Within DFT (PBEsol), PbSnSSe [R3m] (-1% biaxial strain in the (0001) plane) is found to have a volume of 25.7 Å³/atom.
RhMo [P-6m2, No. 187] was studied in HSE06 hybrid DFT (remark: without LO-TO splitting), where its top optical phonon equals 180 cm-1.
Zn2CdMgSe2S2 [C2, No. 5] (-2.25% equibiaxial strain in (001)) was studied in DFT-LDA, where its volume equals 22.3 Å³/atom.
Sn2ZnHgAs4 [I-4, No. 82] (same cell size and shape as HgZnSn2Sb4) was studied in r2SCAN meta-GGA (remark: without LO-TO splitting), where its top optical phonon equals 171 cm-1.
WH [P63/mmc] (-4.5% biaxial strain in the (0001) plane) was studied in DFT (PBEsol), where its lowest optical phonon at the zone centre (negative if imaginary) equals 150.7 cm⁻¹.
Ni2CuAl [I-4m2] was studied in PET-OMat-S (machine-learned potential) (remark: without LO-TO splitting), where its top optical phonon equals 323 cm-1.
SnSi5 [Imm2, No. 44] was studied in r2SCAN meta-GGA, where its lattice constant a equals 3.966 Å, its lattice constant b equals 11.91 Å, its lattice constant c equals 5.636 Å, its density equals 3.233 g/cm³ and its mean distance to the nearest neighbour equals 2.387 Å.
ordered AuBr0.5I0.5 [P-421m, No. 113] (ε_[110] = -0.5%, uniaxial) was studied in HSE06+D3(BJ), where its lowest optical phonon at the zone centre (negative if imaginary) equals 23.51 cm⁻¹.
Within MS0, HfSnO3 [R-3c, No. 167] is found to have an energy of formation of -2.57 eV/atom.
NbTaRb2O6 [Imm2, No. 44] (same cell size and shape as K2TaNbO6) was studied in DFT (PBEsol), where its calculated band gap equals 1.94 eV.
CoIrNb [P63/mmc, No. 194] was studied in PET-OMAD-S (machine-learned potential) (remark: without LO-TO splitting), where its top optical phonon equals 252 cm-1.
Cd2PbRb2S4 [C2/m, No. 12] was studied in r2SCAN meta-GGA, where its lowest optical phonon at the zone centre (negative if imaginary) equals 30.94 cm⁻¹.
Hf3WO8 [Immm] was studied in r2SCAN meta-GGA (remark: without LO-TO splitting), where its top optical phonon equals 781 cm-1.
Within HSEsol, SrPdH4 [Immm] (+3% shear strain between [001] and [100]) is found to have a calculated smallest direct gap of 3.169 eV, an energy relative to the unstrained cell of 0.374 meV/atom and a shear stress of 0.336 GPa.
Within r2SCAN meta-GGA, KCsSe [R-3m, No. 166] is found to have a static permittivity of 6.2.
Sr4Se3Te [I4/mmm] was studied in PET-MAD-S 1.6 (machine-learned potential), where its energy of formation equals -2.30 eV/atom.
Within PET-OMAD-S (machine-learned potential), RuTaNbC [P-6m2, No. 187] is found to have a lowest optical phonon at the zone centre (negative if imaginary) of 39.31 cm⁻¹.
TaScO4 [I-4m2, No. 119] was studied in DFT-LDA, where its bulk modulus equals 186 GPa.
Within r2SCAN meta-GGA, TiBaO3 [R-3, No. 148] is found to have a static permittivity of 16.8. Experimentally, TiBaO3 (P4mm) has a static permittivity of 1200 (298 K).
Within AM05, HfPdCuSi2 [I-4m2] is found to have an energy of formation of -0.68 eV/atom.
Within DFT (PBEsol), AcLaTl2Se2S2 [P2/m] (+0.75% shear strain between [010] and [100]) (remark: without LO-TO splitting) is found to have a top optical phonon of 223 cm-1.
NiSc [R-3m, No. 166] was studied in PET-OMAD-S (machine-learned potential), where its volume equals 15.2 Å³/atom. As measured, NiSc (Pm-3m) has a volume of 15.94 Å³/atom (diffraction).
Within r2SCAN meta-GGA, Cs2AsOF5 [I4mm, No. 107] (remark: doubtful) is found to have a hole mass (harmonic mean over directions) of 3.538 m_e.
Within HSE06 hybrid DFT, Zr4C3N [Cmmm, No. 65] (remark: doubtful: it includes the strain energy of another functional's geometry) is found to have an energy of formation of -1.27 eV/atom.